1. CdNiPt2(010) in C2/m, 4.1 Å thick layer: DFT-r2SCAN E_vac − E_F 4.7 eV
2. BiSbTe3 in P21/m: DFT-r2SCAN calculated band gap E_g 0.3 eV
3. MgO6V2 in C2/m: DFT (LDA) unit-cell edge length a 9.139 Å, cell parameter along the b axis 3.449 Å, lattice parameter c 6.548 Å, ρ 3.916 g/cc, average nearest-neighbour interatomic distance 1.737 Å, lattice parameter β (conventional cell) 114.1 deg; vs measured: a = 9.28, b = 3.501, c = 6.731 Å (powder, X-ray diffraction, on the paper's own axes)
4. Al2LaO6Y in R32, neutral yttrium on the lanthanum site, 40-site supercell: DFT-PBEsol average outward displacement of the defect's nearest neighbors -0.104 Å, displacement d_max of the most displaced host atom 0.104 Å
5. HNNi2 in P-4m2, neutral nitrogen vacancy, 32-site supercell: DFT-PBEsol average outward displacement of the defect's nearest neighbors -0.165 Å, displacement d_max of the most displaced host atom 0.188 Å
6. B2Ga4P5Sb in P3m1, zinc-on-gallium substitution (site 2 of 4), substituted fraction x = 1/16: DFT-r2SCAN DOS within ~0.4 eV of E_F 0.059 states/eV per atom
7. Tl in Cmcm: DFT-PBEsol volume per atom 29 Å3/atom; vs measured: Tl (P63/mmc): volume 28.57 Å³/atom (297 K, diffraction)
8. MgCdS2 in R-3m, (11-20) surface, 3.8 Å film: HSE06@PBE E_vac − E_VBM 6.3 eV